Q: What does DFT (PBE) give for a (11-20)-oriented ordered Cs0.25K0.75Cl surface in R-3m, rhombohedral (slab thickness = 4.6 Å)?
A: The ⟨d_NN⟩ is 3.035 Å, the slab thickness d between the centres of the outermost atoms is 2.669 Å and the minimum distance between any two atoms is 2.994 Å.

Q: What does DFT (r2SCAN) give for Mn_Ti (site 1 of 3) in Si4Ti3W in Pmm2, orthorhombic (1 out of 12)?
A: The energy of substitution is 1.02 eV.

Q: What does GW (G₀W₀@PBE) give for SrPbZrTiO6 in Pmm2?
A: The calculated band gap is 4.24 eV.

Task: estimate the SevenNet-l3i5 (machine-learned potential) result for ordered Sn0.5Ge0.5O2 in P2_1/c, monoclinic.
Answer: heat of formation -1.47 eV/atom

Q: What does PET-OMAD-S (machine-learned potential) give for ZrTiGe2Si2 in C2?
A: The heat of formation is -0.58 eV/atom.

Q: What does SevenNet-0 (machine-learned potential) give for v_Ga^{0} in BGaP2 in R3m, rhombohedral (biaxially strained by +1% in the (0001) plane ({111} in cubic notation), cell of 28 atoms, elemental reference states)?
A: The formation energy is 1.09 eV.

Q: What does DFT (LDA) give for carbon (C) in R-3m, rhombohedral?
A: The volume is 8.8 A^3/atom.
As measured, C (Fd-3m) has a volume of 5.67 Å³/atom (293 K, diffraction).

Q: What does WC give for Bi_Sb in CoHf4Ir3Sb4 in P-43m, cubic (1 out of 8) (remark: doubtful: it includes the strain energy of another functional's geometry)?
A: The energy of substitution is 0.95 eV.

Task: estimate the DFT (r2SCAN) result for P_C in CSSiZn in R3m, rhombohedral (1 out of 7).
Answer: DOS near E_F (about ±0.4 eV) 0.175 states/eV per atom

Task: estimate the DFT (PBEsol) result for KLiN2Sn in P-4m2, tetragonal.
Answer: K_0 58 GPa

Task: estimate the revPBE+D3 result for Bi_S (next to 3 Cd and 1 Mg) in ordered Mg0.5Cd0.5S in R3m, rhombohedral (1 out of 14).
Answer: M_tot per cell 1 Bohr magnetons and highest spin moment of any atom 0.195 Bohr magnetons

Task: estimate the r2SCAN+D4 result for a (11-20)-oriented wurtzite magnesia surface (slab thickness = 16.5 Å).
Answer: VBM depth below vacuum 5.86 eV
Measurements on MgO (Fm-3m) find an ionisation energy of 9.1 eV (UPS).